With r²SCAN, we obtain for monoclinic Zr<sub>4</sub>Cu<sub>2</sub>In<sub>5</sub> (P2/m) a ρ of 7.87 g/cm^3, an E<sub>hull</sub> (compound itself excluded from the hull) of 34 meV atom⁻¹, a cohesive energy E<sub>c</sub> of 4.20 eV per atom and a total density of states (TDOS) at E<sub>F</sub> of 0.69 per eV per atom.

With r²SCAN, we obtain for the (001) surface of BaPdIn2Sn (I4mm) a r2SCAN molecular adsorption energy of H<sub>2</sub>O of -0.57 eV.

With r²SCAN, we obtain for tetragonal PdCu (I4<sub>1</sub>/amd) a heat of formation of -0.10 eV per atom. When PdCu (Pm-3m) is measured, the formation enthalpy is -25.3 kJ/mol.

Calculations on Na3SbTe3 (P213) with r2SCAN+rVV10 yield a heat of formation of -0.77 eV per atom.

With r2SCAN+rVV10, we obtain for zircon-type YVO<sub>4</sub> a heat of formation of -3.33 eV per atom.

With r²SCAN, we obtain for orthorhombic NaSbO<sub>2</sub> (Pbca) a net magnetization of 0.00 μB per atom.

With r2SCAN+rVV10, we obtain for Ir2BiO6 (#162) a ρ of 10.04 g/cm^3, an E<sub>hull</sub> (compound itself excluded from the hull) of 84 meV atom⁻¹ and a cohesive energy E<sub>c</sub> of 4.85 eV per atom.

Calculations on Mg7NiSc16O32 (P-43m) with r2SCAN0 yield a theoretical electronic band gap of 6.34 eV.

Calculations on orthorhombic Ti<sub>4</sub>CO (Imma) with r²SCAN yield a shear modulus of 92 GPa and a Young's modulus (Y) of 234 GPa.

Calculations on rhombohedral ZnMnTe<sub>2</sub> (R3m) with HSE06 yield a theoretical minimum direct energy gap of 2.32 eV. When ZnMnTe2 (alloy, F-43m) is measured, the optical gap is 2.0 eV (UV-vis-NIR absorption edge).

With r²SCAN, we obtain for orthorhombic GdNiSi<sub>2</sub> (Cmcm) a shear modulus of 74 GPa and a Young's modulus (Y) of 186 GPa.

Calculations on trigonal NiRhAl (P-3m1) with r²SCAN yield a ρ of 8.38 g/cm^3, an E<sub>hull</sub> (compound itself excluded from the hull) of 122 meV atom⁻¹, a cohesive energy E<sub>c</sub> of 5.21 eV per atom and a total density of states (TDOS) at E<sub>F</sub> of 0.34 per eV per atom.